formula & space group & system & theory & remark & result & measured \\
\hline
Sc$_2$TiIn & P4/mmm, #123 & at the lattice parameters of Sc$_2$ZrIn & WC & - & density of states within about 0.2 eV of the Fermi energy 1.278 states/eV per atom; Fermi velocity averaged over the Fermi surface 2.608 10⁵ m/s & - \\
MgLa$_3$Fe & Pm$\bar{3}$m, #221 & - & HSE06 & - & V/N 30.8 Å³ per atom & - \\
1T-HfS2 & P-3m1 & - & r2SCAN+D3(BJ) & - & lowest zone-centre optic mode frequency (negative when imaginary) 158.9 1/cm & - \\
KGaBr$_6$ & P1, #1 & uniaxially strained by -3% along [001] & LDA & doubtful & orientationally averaged effective hole mass (harmonic average) 2.660 m0 & - \\
V2Sn2S3Se5 & P3m1 & no spin & LDA & - & density of states within about 0.4 eV of the Fermi energy 0.614 states/eV per atom & - \\
ZnGa$_2$SnO$_6$ & R3, #146 & uniaxially strained by +2% along [11$\bar{2}$0] & LMBJ & - & calculated smallest direct gap 3.851 eV & - \\
SnSe$_2$ & R$\bar{3}$m, #166 & - & revM06 & - & calculated band-gap energy 2.42 eV & SnSe2 (P-3m1): band gap = 1.05 eV (approximate value) \\
C$_2$H$_5$N$_3$O$_3$ & Cc, #9 & - & r2SCAN+rVV10 & - & V/N 7.9 Å³ per atom & volume = 8.42 Å³/atom (77 K, diffraction) \\